First-principles data

compound	symmetry	measured	functional	mean atomic volume [Å^3/atom]
A15 Ti3Pd	-	-	r2SCAN meta-GGA	16.1
Y3US6	P21/m	-	r2SCAN meta-GGA	23.6
UAsTe	P4/nmm	volume 25.36 Å³/atom (diffraction)	r2SCAN+rVV10	25.8
CaHf15O31	P1	-	r2SCAN meta-GGA	11.5
BiSbO4 (bismuth antimonate)	P21/c	BiSbO4 (C2/c): volume 12.86 Å³/atom (293 K, diffraction)	r2SCAN meta-GGA	13.8
Y11Pt4Ga9	Cmmm	-	r2SCAN meta-GGA	22.1
Li3AlSb2	Ibam	-	r2SCAN meta-GGA	22.0
SrInSi	P63/mmc	-	r2SCAN meta-GGA	27.6
CaCr4O8	R-3m	-	r2SCAN+U	12.4
AlAsO4 (aluminium arsenate)	I41md	AlAsO4 (P3121): volume 13.63 Å³/atom (293 K, diffraction)	r2SCAN meta-GGA	9.0
VMo2	Cmcm	-	r2SCAN meta-GGA	14.8
Ce2SiCl2	R-3m	-	r2SCAN+rVV10	29.5
Nb3C2	R-3c	-	r2SCAN meta-GGA	13.0
ScMg3Rh4	R-3m	-	r2SCAN meta-GGA	15.2
Ho3Os4Si13	Pm-3n	-	r2SCAN meta-GGA	16.8
LaRhP	P213	-	r2SCAN meta-GGA	20.9
CaGa4S7	Pmn21	-	r2SCAN meta-GGA	23.9
Y2RhIr3Ge4	P-4m2	-	r2SCAN meta-GGA	17.7
Fr2CuBrCl3	I4mm	-	r2SCAN+rVV10	31.8
Ba2NpNbO6	C2/m	-	r2SCAN+U	15.8
Rb2TlAlCl6	P21/c	-	r2SCAN+rVV10	29.0
C12H8CoN10	C2/m	volume 12.21 Å³/atom (293 K, diffraction)	r2SCAN+rVV10	11.4
LiCe2Br8	C2/m	-	r2SCAN+rVV10	29.1
Na6GaF12	R-3	-	r2SCAN meta-GGA	13.0
Sc2PtAl	Pmm2	-	r2SCAN meta-GGA	18.5
Cs2CeV3F12	R-3m	-	r2SCAN+U	17.0
NaCuF3 (sodium copper trifluoride)	P21/c	-	r2SCAN meta-GGA	11.6
K3Nb(O2)4 (potassium tetraperoxoniobate)	I-42m	-	r2SCAN meta-GGA	15.0
Tl7SbH12	Pm	-	r2SCAN meta-GGA	22.7
triclinic rubidium niobate	-	volume 17.27 Å³/atom (diffraction)	r2SCAN meta-GGA	17.5
L12 Hf3Al	-	-	r2SCAN meta-GGA	20.1
LiEuBO3	C2/m	-	r2SCAN meta-GGA	10.9